DFT results

Calculations on TiAlO3 (R3c, #161) with GGA-PBEsol yield a density of states N(E) averaged over approximately E<sub>F</sub> ± 0.2 eV of 0.499 states/eV per atom, a near-E<sub>F</sub> spin polarization of 99.57 % and a highest spin moment of any atom of 0.876 μB.

Experiment gives LaGaO3 (Pnma) a volume of 11.74 Å³/atom (diffraction). Calculations on LaGaO3 (Pm-3m) with MACE-MPA-0 (machine-learned potential) yield a cell volume per atom of 12 Å^3/atom.

With SevenNet-0 (machine-learned potential), we obtain for Hg<sub>2</sub>BrI (I4mm) ((110) in-plane biaxial strain of +3%, no out-of-plane cell relaxation) a total energy per atom referenced to zero strain of 6.011 meV per atom and a half-trace of the in-plane stress tensor (compression negative) of 0.728 GPa.

Calculations on Co<sub>4</sub>Hf<sub>4</sub>Si<sub>7</sub> (I4/mmm) (-3% (001) biaxial strain) with GGA-PBE yield a (001) out-of-plane strain of 1.673 %.

Calculations on Li2Eu3Ni6 (Im-3m) with PBE+U yield an a-axis length of 9.020 angstrom.

With DFT-LDA, we obtain for Al<sub>3</sub>InN<sub>4</sub> (Pm-3m) (under uniaxial strain of -1% in the [110] direction) a total energy per atom referenced to zero strain of 1.405 meV per atom and a uniaxial normal stress (compression negative) of -4.647 GPa.

With GGA-PBEsol, we obtain for SiGe (Pmna) a cell volume per atom of 21 Å^3/atom.

With PET-OMAD-S (machine-learned potential), we obtain for TiTaWMo (Cmm2) (+0.8% (010) biaxial strain) a total energy per atom referenced to zero strain of 1.487 meV per atom and a half-trace of the in-plane stress tensor (compression negative) of 1.830 GPa.

Calculations on Al<sub>3</sub>P<sub>2</sub>As (P3m1) (+3.38% shear, axes [11-20] and [1-100]) with GW (G0W0@PBE) yield a computed energy band gap of 1.8 eV.

Calculations on ZnCdSc<sub>4</sub>Se<sub>8</sub> (C2) with GGA-PBEsol yield a ⟨d<sub>NN</sub>⟩ (Sc site, 4-fold coordination) of 2.560 angstrom.

Calculations on a sheet of ZrS2 (+2% uniaxial strain along a shortest lattice vector) with HSE06 hybrid DFT yield an electron affinity χ of 4.9 eV.

With PET-MAD-S 1.6+D3(BJ) (machine-learned potential), we obtain for GeSi<sub>4</sub>C<sub>7</sub> (P-6) (remark: doubtful: it relaxed to a cell whose proportions differ from the given one's by over 8%) a bulk modulus K of 101 GPa.

With r²SCAN+rVV10, we obtain for NiCoB<sub>2</sub> (Pmn2<sub>1</sub>) a density of states N(E) averaged over approximately E<sub>F</sub> ± 0.2 eV of 0.429 states/eV per atom.

Calculations on BaCd<sub>2</sub>Sb<sub>2</sub> (P-3m1) with CHGNet 0.3.0 (machine-learned potential) yield a stiffness matrix element C44 of 0.50 GPa, a Hill-averaged Poisson ratio of 0.479, a longitudinal wave speed c<sub>L</sub> in a polycrystal of 1.646 km/s, a polycrystalline transverse sound velocity of 0.330 km/s and a Debye temperature from elastic wave velocities of 34.72 K.

Calculations on SnGe<sub>3</sub>Se<sub>4</sub> (Pm) with GGA-PBE yield a computed energy band gap of 0.6 eV.

Calculations on Pb2LaTaO6 (Pmm2) (at 1.5 GPa) with GGA-PBE yield a conduction-band effective mass of 0.41 m_0.